DFT results

Compound  Symmetry  System  Theory  Volume [Å³ per atom]  measured
Ga2NAs  Cm  -  MACE-MPA-0 (machine-learned potential)  17.2  -
MgTi4O8  R-3m  (0001) biaxial strain, ε = +1.5%  GFN1-xTB (tight binding)  10.1  -
alpha-gallium fluoride  -  -  PBEsol  11.8  volume = 11.77 Å³/atom (293 K, diffraction)
ordered Hf0.4Zr0.6N  C2/m  (010) biaxial strain, ε = -1.2%  PET-OMat-S (machine-learned potential)  11.8  -